Calculated properties

Formula  Symmetry  System  Theory  Remark  Result  expt.
Ir6Zn3Al2Ga  Cmmm  -  LDA  doubtful: it includes the strain energy of another functional's geometry  energy of mixing from Ir2ZnAl and Ir2ZnGa in the P4/mmm structure -0.190 meV/atom  -
cubic HfV2O7  Pa-3  Sb_{Hf}, 1 out of 4  GGA-PBEsol  doubtful  net spin moment of the cell 0.407 μB; largest spin moment on one atom 0.056 μB  -
SrPtAl2Si  I4mm  (100) surface, 12.6 Å film  r²SCAN  -  mean distance to the nearest neighbour 2.638 Å; distance between the film's outermost nuclei 10.76 Å; shortest distance between two atoms 2.472 Å  -
Hf2Nb2CN3  P2/m  (110) slab, 8.0 Å thick film  r²SCAN  -  work function 3.74 eV  -
Y3NpSb4  Pm-3m  -  GGA-PBEsol  -  formation energy -0.88 eV per atom  -
delafossite CuInO2  -  Si_{O}, 1 out of 26  r²SCAN+D3(BJ)-ATM  -  net spin moment of the cell 2 μB; largest spin moment on one atom 0.293 μB  -
K2NiF4-type Ca2SiO4  I4/mmm  W substituting for Ca, 1 in 10  HSE06  -  calculated widest gap near the Fermi level 2.759 eV; calculated gap between filled and empty levels 1.285 eV; net spin moment of the cell 2 μB; largest spin moment on one atom 1.500 μB  -
Ca2Pd2Au3  C2/m  -  GGA-PBEsol  -  density of states within about 0.2 eV of the Fermi level 0.345 states/eV per atom  -
Cd5Zn3S7Se  P3m1  neutral Cd vacancy (site 3 of 5), 48-atom cell, from the pure elements  r²SCAN+D4  doubtful: it includes the strain energy of another functional's geometry  formation energy 4.39 eV  -
litharge (PbO)  -  Ag_{Pb}, x_Ag = 6.25%  HSE06+D3(BJ)  -  calculated widest gap near the Fermi level 1.595 eV; calculated gap between filled and empty levels 1.595 eV; net spin moment of the cell 1 μB; largest spin moment on one atom 0.431 μB  undoped PbO (tetragonal alpha-PbO, P4/nmm): band gap 1.9 eV (optical measurement)
Fe3Co4NiB4  Cmm2  neutral Ni_{Fe} (next to 4 B, 8 Co, 2 Fe and 1 Ni), 36-site supercell, all Δμ = 0 relative to the elemental phases  r²SCAN  -  formation energy -0.03 eV  -
Ti5Mn4Co  P4/mmm  (110) slab, 8.3 Å thick film  r²SCAN  doubtful  density of states within about 0.2 eV of the Fermi level 0.863 states/eV per atom; spin polarisation near the Fermi level -37.93 %; largest spin moment on one atom 3.377 μB  -
WTiMo2Se7S  P1  close pair  TM  -  density of states within about 0.4 eV of the Fermi level 0.366 states/eV per atom  -
Mg3Y3Ir2Zn  P31m  Ta substituting for Y, 1 in 9  GGA-PBEsol  -  substitution energy 1.61 eV  -
Sr2PdSn3  Fmmm  Li substituting for Pd, 1 in 4  r²SCAN  -  density of states within about 0.4 eV of the Fermi level 0.398 states/eV per atom  -
LaAl3O6  C2/c  Sr_{La}, 1 out of 4  r²SCAN  -  net spin moment of the cell 1 μB; largest spin moment on one atom 0.363 μB  -